compound  symmetry  system  experimental value  theory  remark  result
In6Te2S  C2/m  -  -  PET-OMat-S (machine-learned potential)  -  E_form -0.24 eV atom⁻¹
In4N3P  R3m  -  -  r²SCAN+rVV10  -  volume per atom 17.7 Å3/atom
YCr2AlO6  R3  -  -  HSEsol  -  G_VRH 106.1 GPa; Hill-averaged Young's modulus 274.3 GPa; elastic constant C11 381.8 GPa; elastic constant C12 182.8 GPa; elastic constant C13 143.2 GPa; elastic constant C33 302.9 GPa
BaMgSi  P63/mmc  -  -  DFT (r2SCAN)  -  G_VRH 29.14 GPa; Hill-averaged Young's modulus 69.35 GPa; elastic constant C11 90.94 GPa; elastic constant C12 21.67 GPa; elastic constant C13 19.57 GPa; elastic constant C33 47.84 GPa
TiTaFeCo  F-43m  -2% biaxial strain in the (001) plane  -  DFT (r2SCAN)  -  volume per atom 13.5 Å3/atom
Cs5AuO2Te  P4/mmm  +0.75% uniaxial strain parallel to [001]  -  revTPSS  doubtful  reciprocal of the direction-averaged inverse hole effective mass 1.877 mₑ
MoCo5  Cmmm  -  -  BEEF-vdW  -  D(E) averaged from about 0.2 eV below to about 0.2 eV above EF 1.169 states/eV per atom; spin polarization P close to the Fermi level -42.80 %; largest local magnetic moment (spin contribution) 1.403 Bohr magnetons
LiTlTiF6  P312  -  -  EV93  -  reciprocal of the direction-averaged inverse hole effective mass 1.316 mₑ
C14H12N2O4  P-1  under an applied pressure of 1.5 GPa  -  rVV10  -  minimum optical phonon frequency ω_min at the Γ point (imaginary modes negative) 65.10 cm-1
IrSn2  Fm-3m  -  -  RPA@r²SCAN  -  E_form -0.33 eV atom⁻¹
Ba2IrPtO6  Fm-3m  -  -  CHGNet 0.3.0 (machine-learned potential)  -  minimum optical phonon frequency ω_min at the Γ point (imaginary modes negative) -193.5 cm-1
Sr2ZrIrO6  C2/m  -  -  DFT (r2SCAN)  -  E_form -2.73 eV atom⁻¹
P2WO6  C2/m  -  -  PET-MAD-S 1.6 (machine-learned potential)  without LO-TO splitting  highest phonon wavenumber at q = 0 (without LO–TO splitting) 1293 cm-1
Ge3SeTe2  I4/mmm  -  -  MGGAC  -  onset of the high-absorption region (α ≥ 10/μm) 0.691 eV; power reflection coefficient at 589 nm 71.86 %; n at 589 nm 4.113; Im(ñ) at 589 nm 5.685; n at 193 nm 1.306; Im(ñ) at 193 nm 1.339
Ti3GeN2  P63/mmc  -  -  hybrid DFT (HSE06)  doubtful: it includes the strain energy of another functional's geometry  E_form -1.48 eV atom⁻¹
hexagonal mercury(II) oxide  -  +1.5% isotropic strain within the (10-10) plane  -  r²SCAN-L  doubtful  reciprocal of the direction-averaged inverse hole effective mass 2.098 mₑ
HfTa5C3Ge3  P3m1  -  -  MACE-MPA-0 (machine-learned potential)  -  E_form 0.08 eV atom⁻¹
HfTiSnS6  R-3  -  -  B1WC  -  calculated band-gap energy 1.21 eV
BaAs3  P21/c  same cell size and shape as BaP3  -  DFT-PBEsol  -  calculated band-gap energy 0.42 eV
C3H3IO2  Cmce  under an applied pressure of 1.5 GPa  -  r²SCAN+D3(BJ)  -  electron effective mass 1.78 mₑ
spinel Co3Se4  Fd-3m  -  -  PET-OMat-S (machine-learned potential)  -  bulk elastic modulus 101 GPa
ZrSSe  P63mc  -  -  r²SCAN+rVV10  -  volume per atom 24.6 Å3/atom
PtPdV6Si4  Pm  -1% uniaxial strain parallel to [010]  -  DFT (r2SCAN)  -  volume per atom 13.4 Å3/atom
Al4Ti3O12  R-3  -  -  WC  doubtful: it includes the strain energy of another functional's geometry  E_form -3.13 eV atom⁻¹
CAtN  R3m  -  -  rVV10  -  elastic constant C33 212.3 GPa; elastic constant C44 3.29 GPa; νH 0.260
MnFe2Ni  P4/mmm  -  -  PBEsol+SOC  doubtful  magnetic moment 0.70 μB per atom
zinc-blende CdS  F-43m  -  volume 24.81 Å³/atom (diffraction)  PET-OMat-S (machine-learned potential)  -  volume per atom 26.1 Å3/atom
HfCoPdIn  P-43m  -  -  DFT-PBEsol  -  mass per unit volume 11.97 g/cm^3; ⟨dNN⟩ 2.702 Å; unit-cell parameter a 6.337 Å
Cd3PtGa3Ge2  P-62m  -  -  DFT (r2SCAN)  -  E_form -0.04 eV atom⁻¹
Ni3Pd6Sn2Bi  P3m1  -  -  HSE03  -  calculated band-gap energy 0.00 eV
Mn2CoPt2Cu3  Amm2  -  -  PET-OMat-S (machine-learned potential)  -  volume per atom 13.2 Å3/atom
LaY5Bi6  C2/m  -0.8% uniaxial strain parallel to [100]  -  DFT (r2SCAN)  -  D(E) averaged from about 0.4 eV below to about 0.4 eV above EF 0.124 states/eV per atom; energy difference ΔE with respect to the unstrained lattice 0.508 meV/atom; uniaxial stress (tension positive) -0.592 GPa